First-principles data

At the DFT-PBE level, rutile-type O2Os (+3% biaxial strain parallel to (001), zero out-of-plane strain) shows a density of states within about 0.2 eV of the Fermi energy of 0.549 states/eV per atom. At the DFT-PBE level, the Ni-Cu-Al compound NiCuAl2 in P4/mmm, #123 shows a density of states within about 0.2 eV of the Fermi energy of 0.227 states/eV per atom and an average v_F of 9.230 10⁵ m/s. According to DFT-PBEsol, hcp Y in P63/mmc, #194 (+1.5% biaxial strain parallel to (0001), zero out-of-plane strain) has a density of states within about 0.2 eV of the Fermi energy of 1.930 states/eV per atom, an average v_F of 2.661 10⁵ m/s, a free-carrier plasma energy averaged over all directions of 4.049 eV, a free-carrier plasma energy in the ab plane of 3.378 eV, a c-axis Drude plasma frequency of 5.133 eV and a ρ_0λ averaged over transport directions of 10.30 10⁻¹⁶ Ω m². According to DFT (LDA), the Au-Ag-Li compound AuAgLi2 in Fm-3m, #225 has a density of states within about 0.2 eV of the Fermi energy of 0.268 states/eV per atom, an average v_F of 9.992 10⁵ m/s, a modulus of rigidity (Hill average) of 16.75 GPa, an E_VRH of 46.56 GPa, a C11 of 73.18 GPa and a C12 of 68.66 GPa. At the DFT-r2SCAN level, full-Heusler Ni2SnTi (under 8 GPa pressure) shows a density of states within about 0.2 eV of the Fermi energy of 0.585 states/eV per atom and an average v_F of 3.431 10⁵ m/s. In the lab, HfN (Fm-3m) shows a shear modulus of 202 GPa (cubic), a Young's modulus of 420 GPa (ceramic, 298 K, stoichiometric, porosity unknown), a C11 of 679 GPa (295 K, neutron scattering) and a C12 of 119 GPa (rock salt). According to DFT-PBE, rock-salt HfN in Fm-3m has a density of states within about 0.2 eV of the Fermi energy of 0.308 states/eV per atom, an average v_F of 10.86 10⁵ m/s, a modulus of rigidity (Hill average) of 155.2 GPa, an E_VRH of 392.0 GPa, a C11 of 584.5 GPa and a C12 of 120.3 GPa. According to optB88-vdW, TaWSi4 in P4/mmm has a density of states within about 0.2 eV of the Fermi energy of 0.215 states/eV per atom. In the lab, NTi (Fm-3m) at ambient pressure shows a plasma energy of 7 eV. According to DFT-PBE, rock-salt NTi (under 3 GPa pressure) has a density of states within about 0.2 eV of the Fermi energy of 0.402 states/eV per atom, an average v_F of 7.308 10⁵ m/s, a free-carrier plasma energy averaged over all directions of 7.941 eV and a ρ_0λ averaged over transport directions of 5.922 10⁻¹⁶ Ω m². According to DFT-r2SCAN, tetragonal C2Y (under +0.75% shear between [001] and [100]) has a density of states within about 0.2 eV of the Fermi energy of 0.241 states/eV per atom, an average v_F of 9.735 10⁵ m/s, a free-carrier plasma energy averaged over all directions of 7.130 eV and a ρ_0λ averaged over transport directions of 10.40 10⁻¹⁶ Ω m². According to DFT-PBEsol, hafnium molybdenum carbide (HfMoC) in P3m1, #156 has a density of states within about 0.2 eV of the Fermi energy of 0.676 states/eV per atom, an average v_F of 2.193 10⁵ m/s, a free-carrier plasma energy averaged over all directions of 2.452 eV, a free-carrier plasma energy in the ab plane of 2.555 eV, a c-axis Drude plasma frequency of 2.231 eV and a ρ_0λ averaged over transport directions of 18.55 10⁻¹⁶ Ω m². In the lab, unstrained Ti (P63/mmc) shows a plasma energy of 2.52 eV (Drude fit by eye to infrared optical constants). At the PW91 level, alpha-Ti in P63/mmc (+3% biaxial strain in the (0001) plane) shows a density of states within about 0.2 eV of the Fermi energy of 1.149 states/eV per atom, an average v_F of 2.555 10⁵ m/s, a free-carrier plasma energy averaged over all directions of 3.847 eV, a free-carrier plasma energy in the ab plane of 3.951 eV, a c-axis Drude plasma frequency of 3.630 eV and a ρ_0λ averaged over transport directions of 11.85 10⁻¹⁶ Ω m². When Sc (P63/mmc) is measured, the shear modulus is 29.4 GPa (298 K), the Young's modulus is 75.2 GPa (298 K), the C11 is 99.3 GPa (hcp, single crystal, 298 K) and the C12 is 45.7 GPa (hcp, single crystal, 298 K). At the DFT-r2SCAN level, α-Sc shows a density of states within about 0.2 eV of the Fermi energy of 1.931 states/eV per atom, an average v_F of 2.365 10⁵ m/s, a modulus of rigidity (Hill average) of 27.93 GPa, an E_VRH of 71.68 GPa, a C11 of 99.04 GPa and a C12 of 43.83 GPa. At the vdW-DF-cx level, L12 Pd3Ti in Pm-3m, #221 (-1.6% [001] uniaxial strain) (remark: doubtful) shows a density of states within about 0.2 eV of the Fermi energy of 0.344 states/eV per atom. At the DFT-PBEsol level, rock-salt CHf in Fm-3m, #225 (under 8 GPa pressure) shows a density of states within about 0.2 eV of the Fermi energy of 0.144 states/eV per atom, a free-carrier plasma energy averaged over all directions of 3.539 eV and a ρ_0λ averaged over transport directions of 27.53 10⁻¹⁶ Ω m². At the DFT-PBEsol level, rock-salt SSc shows a density of states within about 0.2 eV of the Fermi energy of 0.504 states/eV per atom, an average v_F of 7.555 10⁵ m/s, a free-carrier plasma energy averaged over all directions of 6.786 eV and a ρ_0λ averaged over transport directions of 8.521 10⁻¹⁶ Ω m². According to DFT-PBEsol, Li2AuSn in F-43m has a density of states within about 0.2 eV of the Fermi energy of 0.250 states/eV per atom, an average v_F of 10.62 10⁵ m/s, a modulus of rigidity (Hill average) of 28.61 GPa, an E_VRH of 74.99 GPa, a C11 of 80.49 GPa and a C12 of 58.71 GPa. According to AM05, AsGaInN in Pmm2, #25 has a density of states within about 0.2 eV of the Fermi energy of 0.231 states/eV per atom, an average v_F of 5.258 10⁵ m/s, a free-carrier plasma energy averaged over all directions of 3.220 eV and a ρ_0λ averaged over transport directions of 28.20 10⁻¹⁶ Ω m². According to rev-vdW-DF2, lutetium copper silicide (LuCu2Si2) in I4/mmm, #139 has a density of states within about 0.2 eV of the Fermi energy of 0.203 states/eV per atom. Experimentally, unstrained Pt (Fm-3m) has a plasma energy of 5.15 eV (Drude fit by eye to infrared optical constants). According to DFT-PBE, Pt in Fm-3m (+2.4% shear strain between [110] and [001]) has a density of states within about 0.2 eV of the Fermi energy of 1.758 states/eV per atom, an average v_F of 4.300 10⁵ m/s, a free-carrier plasma energy averaged over all directions of 8.858 eV and a ρ_0λ averaged over transport directions of 3.562 10⁻¹⁶ Ω m². According to DFT-PBEsol, the Ca-Pd-Cd compound Ca2Pd2Cd in Immm, #71 has a density of states within about 0.2 eV of the Fermi energy of 0.407 states/eV per atom, a modulus of rigidity (Hill average) of 26.62 GPa, an E_VRH of 70.60 GPa, a ν_VRH of 0.326, an aggregate compressional wave velocity V_P of 4.110 km/s and a polycrystalline transverse sound velocity of 2.089 km/s. According to DFT-PBEsol, lanthanum copper antimonide (LaCuSb2) in P4/nmm, #129 (same cell size and shape as LaAgSb2) (remark: doubtful: the k-mesh, or the interpolation on it, may be too coarse) has a density of states within about 0.2 eV of the Fermi energy of 0.275 states/eV per atom. At the DFT-r2SCAN level, the Ti-Cd compound TiCd in P4/nmm, #129 shows a density of states within about 0.2 eV of the Fermi energy of 0.550 states/eV per atom, a free-carrier plasma energy averaged over all directions of 4.268 eV, a free-carrier plasma energy in the ab plane of 4.486 eV, a c-axis Drude plasma frequency of 3.794 eV, a ρ_0λ averaged over transport directions of 15.78 10⁻¹⁶ Ω m² and a ρλ perpendicular to the c-axis of 13.99 10⁻¹⁶ Ω m². According to DFT-r2SCAN, the Rh-Ni-Al compound RhNiAl2 in P4/mmm, #123 has a density of states within about 0.2 eV of the Fermi energy of 0.408 states/eV per atom, an average v_F of 4.697 10⁵ m/s, a modulus of rigidity (Hill average) of 90.38 GPa, an E_VRH of 234.6 GPa, a C11 of 274.6 GPa and a C12 of 146.6 GPa. According to DFT (LDA), B2 AlIr in Pm-3m, #221 (remark: doubtful) has a density of states within about 0.2 eV of the Fermi energy of 0.277 states/eV per atom. According to revTPSS, TiRuAgAl in I-4m2 has a density of states within about 0.2 eV of the Fermi energy of 0.660 states/eV per atom and an average v_F of 3.455 10⁵ m/s. According to LAK, barium vanadium hydride (BaV2H2) in P-3m1, #164 has a density of states within about 0.2 eV of the Fermi energy of 0.832 states/eV per atom. According to DFT-PBE, the Sr-Ga compound SrGa4 in I4/mmm, #139 has a density of states within about 0.2 eV of the Fermi energy of 0.225 states/eV per atom. At the DFT-PBEsol level, the Sc-Ag-Sn compound ScAgSn in F-43m, #216 shows a density of states within about 0.2 eV of the Fermi energy of 0.147 states/eV per atom, a modulus of rigidity (Hill average) of 39.63 GPa, an E_VRH of 103.2 GPa, a C11 of 123.5 GPa, a C12 of 68.90 GPa and a C44 of 50.90 GPa. At the DFT-r2SCAN level, the Pt-Al compound PtAl in I41/amd, #141 shows a density of states within about 0.2 eV of the Fermi energy of 0.183 states/eV per atom, an average v_F of 10.52 10⁵ m/s, a free-carrier plasma energy averaged over all directions of 6.133 eV, a free-carrier plasma energy in the ab plane of 6.745 eV, a c-axis Drude plasma frequency of 4.677 eV and a ρ_0λ averaged over transport directions of 14.34 10⁻¹⁶ Ω m². According to DFT-PBEsol, the Ag-Mo compound AgMo in Cmme, #67 has a density of states within about 0.2 eV of the Fermi energy of 0.602 states/eV per atom and an average v_F of 5.627 10⁵ m/s. At the DFT-PBE level, C2NTaTi2 in P-3m1, #164 shows a density of states within about 0.2 eV of the Fermi energy of 0.344 states/eV per atom. According to revPBE, lutetium gold germanide (LuAuGe) in P63mc, #186 (remark: doubtful) has a density of states within about 0.2 eV of the Fermi energy of 0.136 states/eV per atom.